| Compound | Symmetry | Case | Method | Remark | Bulk modulus [GPa] | experimental value |
|---|---|---|---|---|---|---|
| Nb$_{4}$C$_{3}$P | R-3m, no. 166 | - | DFT-PBEsol | - | 267 | - |
| Ni$_{2}$Au | P-3m1, no. 164 | - | PET-OMat-S (machine-learned potential) | - | 169 | - |
| LiLuCl$_{4}$ | I4$_{1}$/a, no. 88 | - | PET-MAD-S 1.6 (machine-learned potential) | - | 42 | - |
| P$_{2}$S$_{3}$ | Pnma, no. 62 | - | PET-OMat-S+D3(BJ) (machine-learned potential) | - | 23 | - |
| CsRbBr$_{2}$I$_{4}$ | R-3m, no. 166 | - | DFT (r2SCAN) | - | 9 | - |
| Na$_{2}$LiMnH$_{6}$ | P-3m1, no. 164 | - | DFT-PBEsol | - | 18 | - |
| rock-salt ZnTe | - | - | DFT-PBEsol | - | 65 | ZnTe (zincblende, F-43m): bulk modulus = 51 GPa |
| La2RhCd4Ge2 | I4/mmm | - | DFT-PBEsol | - | 72 | - |
| SnZn$_{3}$ | Pm-3m, no. 221 | - | DFT-PBEsol | - | 68 | - |
| BeSe | P-3m1, no. 164 | - | r²SCAN+rVV10 | - | 36 | BeSe (zinc blende (B3), F-43m): bulk modulus = 92.2 GPa (powder, 300 K) |
| Al$_{2}$CS | P-4m2, no. 115 | - | DFT-PBEsol | - | 118 | - |
| LaBiAl$_{2}$O$_{6}$ | P4/mmm, no. 123 | - | SevenNet-0 (machine-learned potential) | - | 198 | - |
| Cs2ThCl6 | Fm-3m | - | DFT (r2SCAN) | - | 10 | - |
| NbFeIr$_{2}$ | P4/mmm, no. 123 | - | hybrid DFT (HSE06) | doubtful | 266 | - |
| CaNb$_{2}$In$_{4}$ | I4/mmm, no. 139 | - | HISS | - | 98 | - |
| Mn$_{2}$HfWO$_{8}$ | Cmmm, no. 65 | - | DFT-PBEsol | - | 152 | - |
| Ti$_{5}$WMn$_{4}$ | P4/mmm, no. 123 | at 4 GPa | MACE-MPA-0 (machine-learned potential) | - | 189 | - |
| Cr4PtPdNi2 | Cmmm | at 10 GPa | PET-OMat-S (machine-learned potential) | - | 289 | - |
| Lu6CN2 | C2/m | - | DFT (r2SCAN) | - | 93 | - |
| MnNi$_{6}$ | R-3m, no. 166 | - | MACE-MPA-0 (machine-learned potential) | - | 182 | - |
| La2GaAl2Sb | P-6m2 | - | PET-MAD-S 1.6 (machine-learned potential) | - | 67 | - |
| InGa$_{5}$N$_{3}$As$_{3}$ | Pmm2, no. 25 | - | DFT (r2SCAN) | - | 103 | - |
| Ag$_{2}$AlGaSe$_{4}$ | I-4, no. 82 | - | DFT-PBEsol | - | 61 | - |
| Mo$_{4}$AlSn | I422, no. 97 | - | DFT (r2SCAN) | - | 171 | - |